Simulation summary

A neutral native iodine interstitial (Iᵢ) in Cs₃MnI₅ (cesium manganese iodide) [I4/mcm, no. 140] (36-site supercell) was studied in HISS, where its calculated largest energy gap near the Fermi level equals 3.346 eV, its calculated electronic gap between occupied and empty levels equals 1.168 eV, its cell spin magnetic moment equals 19 μB and its largest single-site spin moment (m_max) equals 4.640 μB.

scheelite-type ZrSiO₄ was studied in OFR2, where its calculated largest energy gap near the Fermi level equals 4.248 eV and its calculated electronic gap between occupied and empty levels equals 4.248 eV. Experimentally, ZrSiO4 (I41/amd) has a band gap of 7.1 eV (estimate from synchrotron-excited luminescence spectra).

Aluminum at the mercury position (Al_Hg) in Ag₂HgSiSe₂Te₂ [C2, no. 5] (substitution level 1/4) was studied in B1WC, where its calculated largest energy gap near the Fermi level equals 0.317 eV and its calculated electronic gap between occupied and empty levels equals 0.000 eV.

Within r2SCAN, sulfur at the oxygen position (S_O) in Ca₂LaBiO₆ (calcium lanthanum bismuth oxide) [R-3, no. 148] (doped with 4.17% sulfur) is found to have a calculated largest energy gap near the Fermi level of 2.230 eV and a calculated electronic gap between occupied and empty levels of 2.230 eV.

A neutral native oxygen interstitial (Oᵢ) in ScZn₂SbO₆ [R3, no. 146] (40-site supercell) was studied in HSE06, where its calculated largest energy gap near the Fermi level equals 4.238 eV and its calculated electronic gap between occupied and empty levels equals 4.238 eV.

A neutral Te vacancy (site 2 of 2) in CaMo6Te6 [P-6] (26-atom cell) was studied in HSE12s, where its calculated largest energy gap near the Fermi level equals 0.280 eV and its calculated electronic gap between occupied and empty levels equals 0.280 eV.

Cd2Zn2STe3 [Pm] was studied in HSE06, where its calculated largest energy gap near the Fermi level equals 1.607 eV and its calculated electronic gap between occupied and empty levels equals 1.607 eV.

Nitrogen at the oxygen position (N_O) in a sheet of CdSn₂O₂Br₂ (doped with 10% nitrogen) was studied in HSE06, where its calculated largest energy gap near the Fermi level equals 2.225 eV, its calculated electronic gap between occupied and empty levels equals 0.965 eV, its cell spin magnetic moment equals 1 μB and its largest single-site spin moment (m_max) equals 0.254 μB.

Phosphorus at the silicon position (P_Si) in CuSiO₃ [Pmma, no. 51] (doped with 12.5% phosphorus) was studied in HSE06+D3(BJ) (remark: not the ground state; doubtful), where its calculated largest energy gap near the Fermi level equals 3.059 eV. In experiments on undoped CuSiO3 (dehydrated dioptase, R-3), the band gap is 3.52 eV (powder, 300 K, UV-VIS reflectance).

Within HSE06, SrAuP (strontium gold phosphide) [P2₁3, no. 198] is found to have a calculated largest energy gap near the Fermi level of 1.139 eV and a calculated electronic gap between occupied and empty levels of 1.139 eV.

Arsenic at the sulfur position (As_S) in In₂S₃ (indium sulfide) [R-3c, no. 167] (substitution level 1/18) was studied in HSEsol, where its calculated largest energy gap near the Fermi level equals 0.499 eV, its calculated electronic gap between occupied and empty levels equals 0.499 eV, its cell spin magnetic moment equals 1 μB and its largest single-site spin moment (m_max) equals 0.323 μB. Experiment gives undoped In2S3 (β, I41/amd) a band gap of 2.0 eV (direct).

Within r²SCAN+D3(BJ)-ATM, lanthanum at the scandium position (La_Sc) in KNa₂ScBr₆ (potassium sodium scandium bromide) [R3, no. 146] (substitution level 1/4) is found to have a calculated largest energy gap near the Fermi level of 3.820 eV and a calculated electronic gap between occupied and empty levels of 3.820 eV.

Within sX-LDA, a neutral phosphorus vacancy (V_P) (4-fold site) in CaP₄ (calcium phosphide) [P2₁/c, no. 14] (30-site supercell) is found to have a calculated largest energy gap near the Fermi level of 0.445 eV, a calculated electronic gap between occupied and empty levels of 0.445 eV, a cell spin magnetic moment of 1 μB and a largest single-site spin moment (m_max) of 0.283 μB.

Within r²SCAN+rVV10, lead at the gallium position (Pb_Ga) in Zn₂GaNO₂ [Cmc2₁, no. 36] (substitution level 1/6) is found to have a calculated largest energy gap near the Fermi level of 0.589 eV and a calculated electronic gap between occupied and empty levels of 0.000 eV.

Selenium at the chlorine position (Se_Cl) (site 1 of 3) in Zr₂BrCl₅ [Amm2, no. 38] (substitution level 1/20) was studied in HSE06+D3(BJ), where its calculated largest energy gap near the Fermi level equals 0.573 eV.

Within r2SCAN, a neutral arsenic vacancy (V_As) (site 2 of 4) in Ga₂Al₅BAs₈ [Fmm2, no. 42] (32-site supercell) (remark: doubtful) is found to have a calculated largest energy gap near the Fermi level of 0.469 eV.